β-SiBr4: calculated and measured properties

### Volume
| source | value | notes |
|---|---|---|
| LDA | 29.97 Å³/atom | calculated |
| r2SCAN+rVV10 | 32.76 Å³/atom | calculated |
| rev-vdW-DF2 | 32.71 Å³/atom | calculated |
| r2SCAN+D3(BJ) | 33.42 Å³/atom | calculated |
| PET-MAD-S 1.6+D3(BJ) (machine-learned potential) | 33.22 Å³/atom | calculated |
| r2SCAN+D4 | 34.06 Å³/atom | calculated |
| CHGNet 0.3.0+D3(BJ) (machine-learned potential) | 31.08 Å³/atom | calculated |
| lab | 33.91 Å³/atom | 147 K, diffraction |